Simulation summary

DD-RSH-CAM with spin-orbit coupling run on Mg2HgSe3 in Cc, #9 finished: theoretical band gap = 2.72 eV
DFT (r2SCAN) run on Ti5Mo in P-1, #2 finished: theoretical band gap = 0.00 eV
DFT (r2SCAN) run on Hf2MoC3 in P-3m1, #164, dilute Bi dopant finished: heat of solution of Bi = 5.77 eV, heat of solution of Bi at saturation = 5.77 eV, change of volume by one atom of Bi = 7.8 Å³
hybrid DFT (HSE06) run on BaC2O4·H2O in C2/m finished: formation energy = -1.64 eV per atom
DFT (r2SCAN) run on Cs2TiGe3O9 in P63/m, #176, neutral vacant oxygen site finished: change of the net moment by a vacancy = 0.00 μB
r2SCAN+rVV10 run on brownmillerite Sr2In2O5 in Ima2 finished: volume = 15.4 Å³ per atom [expt.: volume = 15.46 Å³/atom (diffraction)]
DFT (r2SCAN) run on Y3ZrRh4 in P4/mmm finished: elongation of the equilibrium shape = 1.03, flatness of the equilibrium shape = 1, share of the equilibrium shape on its main form of face = 38 %, mean surface energy of the equilibrium shape = 1.44 J/m², formation energy of a 5 nm particle = -0.645 eV per atom, sphericity of the equilibrium shape = 0.95
DFT (r2SCAN) run on ZrCo4Al(311) slab in F-43m, #216 finished: surface energy = 2.27 J/m²
optB86b-vdW run on ScZrSe6 in Pm, #6 finished: barrier to sliding = 1.37 meV/Å², barrier to sliding, at the harder gap if there are two = 1.37 meV/Å²
hybrid DFT (HSE06) run on ZnBeS2 in R3m, #160, carriers: holes finished: hole mass in HSE06, in the lightest direction = 0.60 mₑ, hole mass in HSE06, in the heaviest direction = 2.06 mₑ, assured density-of-states mass of the holes in HSE06 = 0.97 mₑ, complexity factor of the holes in HSE06 = 1.4, assured complexity factor of the holes in HSE06 = 1.4, least vertical distance from the holes' band to the next, near its edge, in HSE06 = 0.05 eV
r2SCAN+rVV10 run on Ca3Al2O6 in R-3 finished: bulk modulus = 116 GPa
DFT (r2SCAN) run on BaMg5Hg2 in Immm, #71 finished: formation energy = -0.28 eV per atom